First-principles data

| compound | symmetry | system | measured | method | volume [Å³ per atom] |
|---|---|---|---|---|---|
| WP12O24 | C2/m | - | - | DFT (r2SCAN) | 12.7 |
| Mg4HfTi3N8 | P2/m | - | - | r2SCAN+rVV10 | 10.1 |
| HfNi2Cd3 | Fd-3m | - | - | DFT (r2SCAN) | 17.1 |
| ZnAl2ZrN4 | Pc | - | - | DFT (r2SCAN) | 11.9 |
| zircon-type yttrium chromate(V) | - | - | volume = 13.17 Å³/atom (diffraction) | hybrid DFT (HSE06) | 13.1 |
| Ti10O13 | C2/m | - | - | r2SCAN+U | 10.8 |
| Ba3Sn(PF6)8 | Cm | - | - | HSE06+D3 | 14.4 |
| Ca2PbZrO6 | P-1 | - | - | DFT (r2SCAN) | 14.1 |
| SiTe2 (silicon ditelluride) | Ibam | - | - | r2SCAN+rVV10 | 34.6 |
| Hf2Bi2N | P-3m1 | - | - | DFT (r2SCAN) | 21.9 |
| Tb6ScMg22 | Fm-3m | - | - | DFT (r2SCAN) | 25.0 |
| Mo3S7Br4 | C2/m | - | - | r2SCAN+D4 | 27.9 |
| Hf16N | P-3m1 | non-spin-polarized | - | DFT (r2SCAN) | 21.2 |
| LuAlTe3 | Pnnm | - | - | HSE06+D3 | 31.3 |
| Ni3Cu2Al4Ge2 | P-3m1 | - | - | DFT (r2SCAN) | 13.3 |
| TiMn2Co4Sb3 | P3m1 | - | - | DFT (r2SCAN) | 15.2 |